DFT results

In the lab, Fe (Im-3m) shows a mean surface energy of 1.95 J/m². Calculations on a (0 0 1)-oriented surface of bcc iron (Im-3m, cubic) (8.5 Å film) with EAM (force field) yield a surface energy γ of 2.46 J/m^2.

Calculations on the (001) surface of Ti2NbCN2 (Immm) (13.7 Å film) with GGA-PBEsol yield a density of states N(E) averaged over approximately E_F ± 0.2 eV of 0.425 states/eV per atom.

With GGA-PBE, we obtain for MnP-type iridium monosilicide a density of states N(E) averaged over approximately E_F ± 0.2 eV of 0.396 states/eV per atom.

Calculations on the (111) surface of L12 AgPt3 (Pm-3m) (6.8 Å film) with WC (remark: doubtful: it includes the strain energy of another functional's geometry) yield a surface energy γ of 1.57 J/m^2.

With GGA-PBE, we obtain for a (0 1 0)-oriented surface of scandium(III) selenide (Sc2Se3) (Pnma, orthorhombic) (3.8 Å film) a surface energy γ of 0.23 J/m^2.

With r²SCAN, we obtain for a (0 0 1)-oriented surface of FeB-type hafnium monosilicide (Pnma, orthorhombic) (10.4 Å film) an avg. NN distance r_NN of 2.549 Å, a geometric slab thickness excluding atomic radii of 9.454 Å and a closest atom–atom distance of 2.404 Å.

With GGA-PBEsol, we obtain for Ta3Mo2WN6 (P3) a crystal density of 12.61 g/cc, an avg. NN distance r_NN of 2.050 Å, a unit-cell edge length a of 5.150 Å, a c-axis length of 5.747 Å, a mean interatomic distance between molybdenum and its 3 nearest neighbouring atoms of 2.073 Å and a mean interatomic distance between tungsten and its 3 nearest neighbouring atoms of 1.997 Å.

Calculations on a neutral Ti antisite on the Ga site in Ti2GaC MAX phase (32-atom cell) with GGA-PBEsol yield an average outward relaxation of the first-neighbor shell around the defect of 0.009 Å and a maximum displacement of a host atom from its unrelaxed position of 0.056 Å.

With LDA, we obtain for a (1 0 0)-oriented surface of tetragonal germanium dioxide (13.3 Å film) an E_vac − E_VBM of 8.43 eV.

Calculations on a film, in (110) orientation, of RuFe (about 8 Å thick) with LDA yield a vacuum work function of 4.83 eV.

With GGA-PBE, we obtain for the (001) surface of Ni3Sn2 (Pnma) (12.3 Å film) a surface energy γ of 1.11 J/m^2.

Calculations on Sn on the Sb site in a sheet of GeBiSbTe4 (1 in 4) with SevenNet-l3i5 (machine-learned potential) yield an energy of substitution of -0.30 eV.

As measured, RbH2PO4 (tetragonal, I-42d) has a density of 2.8 g/cm³ (single crystal, 298 K). With GGA-PBE, we obtain for RbH2PO4 (P21/m) a unit-cell edge length a of 4.937 Å, a b of 6.256 Å, a c-axis length of 7.617 Å, a crystal density of 2.681 g/cc, an avg. NN distance r_NN of 1.464 Å and an interaxial angle β in the conventional cell of 106.1 deg.

Calculations on Ta2MoCo (Fm-3m, cubic) with LDA (remark: doubtful: it includes the strain energy of another functional's geometry) yield an E_form of -0.11 eV atom⁻¹.

Calculations on Cs2PdHgI5Cl (Fmm2) with GGA-PBE yield an atomic volume of 42.9 Å^3/atom.

With GGA-PBE, we obtain for a (0001)-oriented surface of W4Re (R-3m, rhombohedral) (4.5 Å film) a vacuum work function of 3.91 eV.

Calculations on a 2D sheet of WSSe (Cm, monoclinic) (2 layers) with PBE+D3(BJ) (remark: doubtful) yield an EA of 3.94 eV.

When undoped SiO2 (P42/mnm) is measured, the optical gap is 8.75 eV (single crystal, 290 K, optical absorption threshold). Calculations on a neutral O vacancy in stishovite (silica) (P42/mnm, tetragonal) (24-atom cell) with GGA-PBEsol yield a calculated largest spacing between adjacent energy levels near the Fermi level of 3.618 eV and a calculated E_LUMO − E_HOMO of 3.618 eV.

Calculations on a (0 0 1)-oriented surface of BaAg2SnS4 (I222, orthorhombic) (8.3 Å film) with PBEsol+D3(BJ) (remark: doubtful: it includes the strain energy of another functional's geometry) yield a surface energy γ of 0.61 J/m^2.

Calculations on a (1 0 0)-oriented surface of Ti2SiGe (C2/m, monoclinic) (4.3 Å film) with r²SCAN yield a density of states N(E) averaged over approximately E_F ± 0.2 eV of 0.431 states/eV per atom.

With TPSS, we obtain for Sc3AlO6 (R3, rhombohedral) an atomic volume of 11.0 Å^3/atom.

Calculations on Bi on the Si site (next to 3 Co and 6 Ti) in TiCoSi (P31m, trigonal) (1 in 9) with PBE+rVV10L (remark: doubtful: it includes the strain energy of another functional's geometry) yield an energy of substitution of 2.96 eV.

As measured, Ba3Si4 (P42/mnm) has a = 8.523, c = 11.832 Å. Calculations on Ba3Si4 (P42/mnm) with r²SCAN yield a unit-cell edge length a of 8.580 Å and a c-axis length of 11.90 Å.

With GGA-PBEsol, we obtain for the (11-20) surface of In4AlAs5 (R3m) (4.2 Å film) an E_vac − E_VBM of 5.23 eV.

With LDA, we obtain for the (11-20) surface of PbSbAsO6 (P312) (7.7 Å film) (remark: doubtful: it includes the strain energy of another functional's geometry) a surface energy γ of 1.12 J/m^2.

With GGA-PBEsol, we obtain for a neutral W vacancy in a sheet of WMoSe4 (36-atom cell) a distance between the outermost atomic planes of 3.355 Å, an average outward relaxation of the first-neighbor shell around the defect of -0.052 Å and a maximum displacement of a host atom from its unrelaxed position of 0.084 Å.

Calculations on P on the O site in manganese dioxide (MnO2) (P42nm, tetragonal) (1 in 24) with r²SCAN yield a total magnetization of the cell of 3 Bohr magnetons and a largest single-site spin moment (m_max) of 3.135 Bohr magnetons.

With GGA-PBE, we obtain for a (11-20)-oriented surface of Mg3ZnO4 (P3m1, trigonal) (8.2 Å film) an EA of 3.17 eV.

Calculations on a (1 1 0)-oriented surface of triiron silicide (Fe3Si) (Fm-3m, cubic) (7.9 Å film) with GGA-PBE (remark: doubtful: it includes the strain energy of another functional's geometry) yield a surface energy γ of 2.22 J/m^2.

With r²SCAN, we obtain for a (1 0 0)-oriented surface of D022 zirconium trialuminide (7.9 Å film) a density of states N(E) averaged over approximately E_F ± 0.2 eV of 0.619 states/eV per atom.

Calculations on a neutral Se vacancy (next to 1 Sn and 2 Ta) in TaSnSe4 (P2/m, monoclinic) (24-atom cell, from the pure elements) with MACE-MPA-0 (machine-learned potential) (remark: doubtful: it includes the strain energy of another functional's geometry) yield an E_form of 1.52 eV.

With r²SCAN, we obtain for Mg4AsCl5 (P-62m) a conduction-band effective mass of 0.32 m₀.